When CaCoGeH [P4/nmm] is calculated with r2SCAN, the volumetric mass density is 4.77 g cm⁻³, the E$_{compound}$ − E$_{competing}$ phases is 34 meV/atom, the cohesive energy E$_{c}$ is 3.73 eV/atom and the electronic density of states at the Fermi level N(E$_{F}$) is 0.27 per eV per atom.

When RbZn4As3 [P4/mmm] is calculated with HSE06, the calculated min. direct gap is 0.69 eV. Measurements on it find a band gap of 0.58 eV (polycrystal, Arrhenius fit of intrinsic resistivity above 595 K).

When KCuO [Cmcm] is calculated with r2SCAN, the volumetric mass density is 3.09 g cm⁻³, the E$_{compound}$ − E$_{competing}$ phases is 19 meV/atom and the cohesive energy E$_{c}$ is 3.60 eV/atom. Measurements on KCuO (KAgO type, I-4m2) find a density of 3.32 g/cm³ (X-ray density).

We ran r2SCAN on NaP [P212121] and found that its E$_{f}$ is -0.51 eV/atom.